First-principles data

## zincblende CdTe
r²SCAN results
average volume per atom: 35.3 Å³ per atom
measured: volume 34.01 Å³/atom (diffraction)

## MoSeTe [P3m1]
LDA results
average volume per atom: 21.5 Å³ per atom

## ordered AlSe0.5S0.5 [Pmn21, no. 31]
PBE results
average volume per atom: 25.4 Å³ per atom

## Re3B [Cmcm, no. 63]
PBEsol results
average volume per atom: 12.2 Å³ per atom
measured: volume 12.21 Å³/atom (diffraction)

## ordered Ta0.5Nb0.5N [Imm2, no. 44]
PBEsol results
average volume per atom: 10.6 Å³ per atom

## spinel Na2WO4
PET-OMat-S (machine-learned potential) results
average volume per atom: 14.3 Å³ per atom
measured: volume 13.59 Å³/atom (298 K, diffraction)

## MoNb5N6 [P-6m2]
PBE results
average volume per atom: 10.6 Å³ per atom

## ordered In0.5Ga0.5Sb [P3m1, no. 156]
PET-OMat-S (machine-learned potential) results
average volume per atom: 33.4 Å³ per atom

## KMgP [P4/nmm, no. 129], (110) in-plane biaxial strain of -4.5%
PBE results
average volume per atom: 23.6 Å³ per atom

## ordered Ge0.5Si0.5O2 [C2221, no. 20]
PET-OMAD-S (machine-learned potential) results
average volume per atom: 14.6 Å³ per atom

## Au2In [P63/mmc, no. 194]
WC results
average volume per atom: 18.7 Å³ per atom

## Al2Ga2P3As [Pm]
GFN1-xTB (tight binding) results
average volume per atom: 22.0 Å³ per atom